Simulation summary

1. monoclinic Mg2Ge2Se3Te3 in Cm, no. 8, +2% equibiaxial strain in (001): r2SCAN+rVV10 lattice parameter a 17.50 angstrom, cell length b 4.152 angstrom
2. Mg6MnAs2 in P-62m, -1.5% uniaxial strain along [0001]: PBEsol lattice parameter a 7.196 angstrom, c lattice constant 3.925 angstrom, theoretical density 3.308 g cm⁻³, ⟨d_NN⟩ 2.765 angstrom, minimum first-shell coordination distance d_min of As 2.712 angstrom, first-shell As bond distance (max.) 2.944 angstrom
3. tetragonal PtCo4Mn3 in P-4m2, no. 115: r²SCAN (remark: doubtful) lattice parameter a 3.679 angstrom, c lattice constant 7.415 angstrom, theoretical density 9.855 g cm⁻³, ⟨d_NN⟩ 2.539 angstrom
4. triclinic Cu4Pb4TeSSe4 in P-1, no. 2, +1.2% equibiaxial strain in (100): r²SCAN lattice parameter a 6.561 angstrom, cell length b 7.488 angstrom, c lattice constant 8.256 angstrom, theoretical density 7.708 g cm⁻³, ⟨d_NN⟩ 2.585 angstrom, minimum first-shell coordination distance d_min of Te 2.692 angstrom
5. tetragonal Cr3Ti2Sc in P4/mmm, no. 123, +2.4% equibiaxial strain in (001): PBEsol (remark: doubtful) lattice parameter a 3.162 angstrom, c lattice constant 9.267 angstrom, theoretical density 5.316 g cm⁻³, ⟨d_NN⟩ 2.687 angstrom, minimum first-shell coordination distance d_min of Cr 2.640 angstrom, first-shell Cr bond distance (max.) 3.162 angstrom
6. orthorhombic AgTi2Zr2 in Cmmm, no. 65: r²SCAN lattice parameter a 4.335 angstrom, cell length b 21.14 angstrom, c lattice constant 4.272 angstrom, theoretical density 6.549 g cm⁻³, ⟨d_NN⟩ 2.983 angstrom
7. Co9AgCu2 in P-1: PBEsol lattice parameter a 3.527 angstrom, cell length b 4.340 angstrom, c lattice constant 9.715 angstrom, theoretical density 9.539 g cm⁻³, ⟨d_NN⟩ 2.450 angstrom
8. C15 uranium dialuminide: PBEsol lattice parameter a 7.611 angstrom, theoretical density 8.799 g cm⁻³, ⟨d_NN⟩ 2.846 angstrom, minimum first-shell coordination distance d_min of Al 2.691 angstrom, first-shell Al bond distance (max.) 2.691 angstrom [experiment: a = 7.766 Å (MgCu2 type), density = 8.137 g/cm³ (X-ray density)]
9. K2PbCd2Te4 in C2/m, +2% uniaxial strain along [100]: HSE06 lattice parameter a 17.63 angstrom, cell length b 4.613 angstrom, c lattice constant 8.651 angstrom, theoretical density 5.139 g cm⁻³, ⟨d_NN⟩ 3.050 angstrom, minimum first-shell coordination distance d_min of Pb 3.269 angstrom
10. SnSi7C2 in Cm, -1.6% biaxial strain in the (001) plane: r²SCAN lattice parameter a 11.79 angstrom, cell length b 3.566 angstrom, c lattice constant 8.912 angstrom, theoretical density 3.398 g cm⁻³, ⟨d_NN⟩ 2.104 angstrom, minimum first-shell coordination distance d_min of Si 1.903 angstrom
11. triclinic C6H6Cl6FeO9Ru2 in P-1, no. 2, at 1.5 gigapascals: r2SCAN+rVV10 lattice parameter a 6.478 angstrom, cell length b 11.48 angstrom, c lattice constant 12.14 angstrom, theoretical density 2.689 g cm⁻³, ⟨d_NN⟩ 1.407 angstrom, minimum first-shell coordination distance d_min of H 0.976 angstrom [experiment: C6H6Cl6FeO9Ru2 (P-1): a = 6.91, b = 11.773, c = 12.556 Å (single crystal, 120 K, single-crystal X-ray diffraction, on the paper's own axes)]
12. In4Al2N5As in P3m1: r2SCAN+rVV10 lattice parameter a 3.308 angstrom, c lattice constant 19.58 angstrom, theoretical density 5.889 g cm⁻³, ⟨d_NN⟩ 2.065 angstrom
13. zinc-blende beryllium selenide in F-43m, no. 216, -1% equibiaxial strain in (111): HSE06 lattice parameter a 5.116 angstrom, theoretical density 4.365 g cm⁻³, ⟨d_NN⟩ 2.211 angstrom, minimum first-shell coordination distance d_min of Be 2.211 angstrom, first-shell Be bond distance (max.) 2.227 angstrom, out-of-plane strain ε_⊥ for the (111) orientation 0.389 % [experiment: unstrained BeSe (F-43m): a = 5.137 Å; unstrained BeSe (sphalerite, F-43m): density = 4.315 g/cm³]
14. PbZnTe2 in R3m: HSE06+D3 lattice parameter a 4.350 angstrom, c lattice constant 25.73 angstrom, theoretical density 6.235 g cm⁻³, ⟨d_NN⟩ 2.772 angstrom, minimum first-shell coordination distance d_min of Zn 2.575 angstrom, first-shell Zn bond distance (max.) 2.960 angstrom
15. LiMnPO in Pmma: r²SCAN lattice parameter a 5.528 angstrom, cell length b 3.078 angstrom, c lattice constant 6.213 angstrom, theoretical density 3.420 g cm⁻³, ⟨d_NN⟩ 2.008 angstrom
16. rhombohedral IrMg3O6 in R-3, no. 148, -1% equibiaxial strain in (0001): r²SCAN lattice parameter a 8.492 angstrom, c lattice constant 10.24 angstrom, theoretical density 5.625 g cm⁻³, ⟨d_NN⟩ 1.952 angstrom, minimum first-shell coordination distance d_min of Mg 1.998 angstrom, first-shell Mg bond distance (max.) 2.187 angstrom